Simulation summary

With DFT (r2SCAN), we obtain for Sr3In4Ge2 (C2/m) a V/N of 28.5 A^3/atom.
With r2SCAN+U, we obtain for AcCoTcO6 (P312) a V/N of 13.2 A^3/atom.
Calculations on Pd2RhGe (Fmmm) with DFT (r2SCAN) yield a V/N of 14.6 A^3/atom.
Calculations on Cs2SrCaSb2 (P-4m2) with r2SCAN+rVV10 yield a V/N of 44.9 A^3/atom.
With DFT (r2SCAN), we obtain for TiNb3Al2C2 (P3m1) a V/N of 14.3 A^3/atom.
With DFT (r2SCAN), we obtain for TiRhZnIn (F-43m) a V/N of 15.8 A^3/atom.
With DFT (r2SCAN), we obtain for Ni2TiGa (P6_3/mmc) a V/N of 13.0 A^3/atom. Measurements on Ni2TiGa (Fm-3m) find a volume of 12.71 Å³/atom (diffraction).
With DFT (r2SCAN), we obtain for La2RhCu2 (C2/m) a V/N of 22.7 A^3/atom.
Calculations on La6Ir2C (P2_1/c) with DFT (r2SCAN) yield a V/N of 28.3 A^3/atom.
With DFT (r2SCAN), we obtain for La2AgZn (Pmm2) a V/N of 26.4 A^3/atom.
With DFT (r2SCAN), we obtain for Yb3TaO6 (C2/m) a V/N of 13.2 A^3/atom.
With DFT (r2SCAN), we obtain for YAgAl4Ge2 (R-3m) a V/N of 19.9 A^3/atom.
With DFT (r2SCAN), we obtain for BaYAuS3 (Cmcm) a V/N of 24.3 A^3/atom.
With DFT (r2SCAN), we obtain for Li2RhCl6 (P2_1/c) a V/N of 21.7 A^3/atom.
Calculations on FrF4 (P21/c) with DFT (r2SCAN) yield a V/N of 21.6 A^3/atom.
Calculations on K2Au2ThTe4 (C2/m) with r2SCAN+rVV10 yield a V/N of 32.4 A^3/atom.
Calculations on Pd7InS2 (I4/mmm) with DFT (r2SCAN) yield a V/N of 15.9 A^3/atom.
With r2SCAN+rVV10, we obtain for La6PtP2S3 (C2/m) a V/N of 26.5 A^3/atom.
Calculations on RbNaZnS2 (C2/c) with r2SCAN+rVV10 yield a V/N of 24.9 A^3/atom.
With r2SCAN+rVV10, we obtain for Sr2SnAs2 (P4/mbm) a V/N of 27.4 A^3/atom.
Calculations on Yb2MgSe4 (Fd-3m) with r2SCAN+rVV10 yield a V/N of 27.0 A^3/atom.
Calculations on ordered W2.5Mo0.5Cr2 (P4/mmm) with DFT (r2SCAN) yield a V/N of 14.1 A^3/atom.
With DFT (r2SCAN), we obtain for V4Co2C (Fd-3m) a V/N of 11.4 A^3/atom.
With r2SCAN+rVV10, we obtain for PbNdInCl6 (P-31c) a V/N of 33.1 A^3/atom.